formula & symmetry & functional & formation enthalpy [eV/atom] & expt. \\
\hline
Na2BaSnS4 & I-42m & r2SCAN+rVV10 & -1.41 & - \\
GaB$_2$F$_7$ & P1, triclinic & r2SCAN+rVV10 & -2.79 & - \\
L21 SnFeRu$_2$ & - & r²SCAN & -0.10 & - \\
LiCaCd & Imm2 & GGA-PBEsol & -0.22 & - \\
ZnCuPd$_2$ & P4/mmm, tetragonal & r²SCAN & -0.41 & - \\
Na4Pd3 & P6/mmm & r²SCAN & -0.10 & - \\
Ni$_4$MoTa$_3$Si$_4$ & Pm, monoclinic & r²SCAN & -0.67 & - \\
PaCaP$_2$ & Fd-3m, cubic & r²SCAN & -1.44 & - \\
WBa$_2$O$_5$ & P4mm, tetragonal & r²SCAN & -2.86 & - \\
NaKAsP$_2$ & Fmmm, orthorhombic & r2SCAN+rVV10 & -0.48 & - \\
Li$_3$ThC$_3$N$_9$ & R-3m, rhombohedral & r²SCAN & -0.58 & - \\
CeCs$_2$Br$_6$ & Fm-3m, cubic & r2SCAN+rVV10 & -1.99 & - \\
MgTiO2(OH)2 & Pm & r²SCAN & -2.41 & - \\
AlB2-type Al$_2$Th & - & GGA-PBEsol & -0.41 & formation enthalpy -140 kJ/mol (298 K, direct synthesis calorimetry) \\
MgLi$_2$GeS$_4$ & I-4, tetragonal & r²SCAN & -1.20 & - \\
HfBiSbO$_6$ & P312, trigonal & r²SCAN & -2.20 & - \\
BaBr$_2$ & P-6, hexagonal & r2SCAN+rVV10 & -2.55 & BaBr2 (C23, Pnma): formation enthalpy -754.5 kJ/mol (298 K) \\
PdNa$_2$P$_2$ & P4/mbm, tetragonal & r2SCAN+rVV10 & -0.56 & - \\
HfGeTe$_4$ & Pmn2$_1$, orthorhombic & r2SCAN+rVV10 & -0.51 & - \\
Na2PdCl6 & R-3 & r2SCAN+rVV10 & -1.30 & - \\
LiSn2As2 & R-3m & r2SCAN+rVV10 & -0.31 & - \\
TiN$_2$ & I4/mcm, tetragonal & r²SCAN & -0.91 & - \\
Te2O5 & P21 & r²SCAN & -1.00 & - \\
Al$_6$Sr$_4$O$_{13}$ & I-43m, cubic & r2SCAN+rVV10 & -3.29 & - \\
WOSF & C2, monoclinic & r2SCAN+rVV10 & -1.92 & - \\
Pd$_2$Ti & Immm, orthorhombic & r²SCAN & -0.65 & - \\
NbRbBrCl$_5$ & P1, triclinic & r2SCAN+rVV10 & -1.73 & - \\
RbBrClF & Cm, monoclinic & r2SCAN+rVV10 & -1.55 & - \\
CsAgBr2 & P4/nmm & r2SCAN+rVV10 & -1.25 & - \\
Li$_2$Na$_2$SeS & P-6m2, hexagonal & r2SCAN+rVV10 & -1.32 & - \\
Al$_2$CaC$_2$ & P-3m1, trigonal & r²SCAN & -0.36 & - \\
ZrAgCsS$_3$ & Cmcm, orthorhombic & r²SCAN & -1.36 & - \\